Simulation summary

Ti$_{2}$Sn$_{3}$S$_{10}$ (titanium tin sulfide) (P-3m1, trigonal) / r²SCAN+D3(BJ) / crystallographic density D$_{x}$: 3.973 g cm⁻³ / mean nearest-neighbour distance: 2.509 Å / a: 3.569 Å / lattice parameter c: 29.26 Å / mean bond length between the Ti site and its 6 nearest neighbours: 2.456 Å
Ge$_{3}$Sc$_{2}$SeTe$_{5}$ (R3m, rhombohedral) / r²SCAN+rVV10 / crystallographic density D$_{x}$: 5.585 g cm⁻³ / mean nearest-neighbour distance: 2.788 Å / a: 4.031 Å / lattice parameter c: 64.95 Å / mean bond length between the Sc site and its 6 nearest neighbours: 2.913 Å
RbNaPH (P3m1, trigonal) / r2SCAN / crystallographic density D$_{x}$: 2.341 g cm⁻³ / mean nearest-neighbour distance: 2.202 Å / a: 5.034 Å / lattice parameter c: 4.541 Å / mean bond length between the Rb site and its 3 nearest neighbours: 3.030 Å
WRu2Ag (Cmcm) / r2SCAN / crystallographic density D$_{x}$: 13.89 g cm⁻³ / mean nearest-neighbour distance: 2.660 Å / a: 5.733 Å / b lattice parameter: 9.321 Å / lattice parameter c: 4.418 Å / mean bond length between the Ag site and its 12 nearest neighbours: 2.770 Å
K$_{2}$SCl$_{4}$ (I4/mmm, tetragonal) / HSE06 / crystallographic density D$_{x}$: 1.960 g cm⁻³ / mean nearest-neighbour distance: 2.612 Å / a: 7.128 Å / lattice parameter c: 8.404 Å / mean bond length between the S site and its 4 nearest neighbours: 2.342 Å
ruarsite (RuAsS) (P2$_{1}$/c, monoclinic) / r2SCAN / crystallographic density D$_{x}$: 7.089 g cm⁻³ / mean nearest-neighbour distance: 2.333 Å / a: 5.924 Å / b lattice parameter: 5.911 Å / lattice parameter c: 5.969 Å / interaxial angle β in the conventional cell: 111.1 degrees [experiment: density = 7.08 g/cm³ (arsenopyrite type, 298 K, X-ray density), a = 5.945, b = 5.92, c = 6.025 Å (X-ray powder diffractometry, on the paper's own axes)]
Ba2SrSc (P4mm) / r2SCAN / crystallographic density D$_{x}$: 3.408 g cm⁻³ / mean nearest-neighbour distance: 3.850 Å / a: 4.334 Å / lattice parameter c: 10.56 Å / mean bond length between the Sc site and its 14 nearest neighbours: 4.112 Å
LiSnP (P63mc) / r2SCAN / crystallographic density D$_{x}$: 4.191 g cm⁻³ / mean nearest-neighbour distance: 2.757 Å / a: 4.828 Å / lattice parameter c: 6.149 Å / mean bond length between the Sn site and its 10 nearest neighbours: 3.021 Å